Simulation summary

When HfCuSn in P63/mmc is calculated with r²SCAN, the volume per atom is 18.1 Å³/atom.
We ran PBE on LiMgSn in P-6m2 and found that its volume per atom is 23.4 Å³/atom.
When tetragonal WO3 in P4/nmm is calculated with r²SCAN, the volume per atom is 14.0 Å³/atom. Measurements on it find a volume of 13.83 Å³/atom (diffraction).
We ran r2SCAN+rVV10 on MgI2 in Pbcn and found that its volume per atom is 33.4 Å³/atom. Experimentally, MgI2 (P-3m1) has a volume of 34.18 Å³/atom (150 K, diffraction).
We ran r²SCAN on Sc2NiAs in P21/m and found that its volume per atom is 17.7 Å³/atom.
When YCoC2 in Cc is calculated with PBE, the volume per atom is 12.1 Å³/atom.
When NaSr2GdTe4 in I4/mmm is calculated with HSE06, the volume per atom is 35.3 Å³/atom.
When GdSn3 in Pm-3m is calculated with PBE, the volume per atom is 26.5 Å³/atom. Experiment gives it a volume of 25.46 Å³/atom (diffraction).
We ran PBE on CuBrCl5 in P-1 and found that its volume per atom is 37.1 Å³/atom.
We ran PBE on PrB3 in P2/m (ISPIN = 1) and found that its volume per atom is 13.1 Å³/atom.
When Sr2Ir3Zn14 in R-3m is calculated with r²SCAN, the volume per atom is 16.5 Å³/atom.
We ran PBE on GdTa2B6 in P6/mmm and found that its volume per atom is 10.1 Å³/atom.
When RbIBr2 in Pnma is calculated with r2SCAN+rVV10, the volume per atom is 36.1 Å³/atom.
We ran r2SCAN+rVV10 on BOF in Amm2 and found that its volume per atom is 10.3 Å³/atom.
When trigonal BaSi2 is calculated with r²SCAN, the volume per atom is 25.5 Å³/atom. Experiment gives it a volume of 25.20 Å³/atom (diffraction).
When PdPt2Hg in R-3m (ISPIN = 1) is calculated with r²SCAN, the volume per atom is 16.3 Å³/atom.
When wurtzite LiF is calculated with HSE06, the volume per atom is 10.0 Å³/atom. In the lab, LiF (Fm-3m) shows a volume of 8.17 Å³/atom (diffraction).
When K2LiVO4 in C2/m is calculated with r²SCAN, the volume per atom is 15.0 Å³/atom. Experiment gives it a volume of 15.24 Å³/atom (diffraction).
When PdICl in P21/c is calculated with r2SCAN+rVV10, the volume per atom is 27.1 Å³/atom.
When Y2Re2Si2B in I4/mmm is calculated with r²SCAN, the volume per atom is 17.8 Å³/atom.
We ran r²SCAN on MgIn2SnSb4 in I-42m and found that its volume per atom is 35.0 Å³/atom.
When Tm3Mg4Ag2 in P-62m is calculated with PBE, the volume per atom is 23.8 Å³/atom.
When Rb2MnCl6 in Fm-3m is calculated with r2SCAN+rVV10, the volume per atom is 25.7 Å³/atom. Experiment gives it a volume of 26.45 Å³/atom (diffraction).
When TaPdSi in Pnma is calculated with r²SCAN, the volume per atom is 14.9 Å³/atom.
We ran r²SCAN on LiCr2O4 in P2/m and found that its volume per atom is 8.8 Å³/atom.
When Mg5Ir2Pt in I41/amd is calculated with r²SCAN, the volume per atom is 15.9 Å³/atom.
When CoF4 in P-1 is calculated with r2SCAN+U, the volume per atom is 11.8 Å³/atom.
When Mn7O12 in C2/m is calculated with r²SCAN, the volume per atom is 10.9 Å³/atom.
We ran HSE06 on Cs2Te5 in Cmcm and found that its volume per atom is 43.7 Å³/atom.
We ran r²SCAN on Mg3IrO6 in R3 and found that its volume per atom is 10.4 Å³/atom.
When Zr2Co17 in R-3m is calculated with PBE, the volume per atom is 12.1 Å³/atom.
We ran r²SCAN on MnAlSi in I4mm and found that its volume per atom is 11.9 Å³/atom.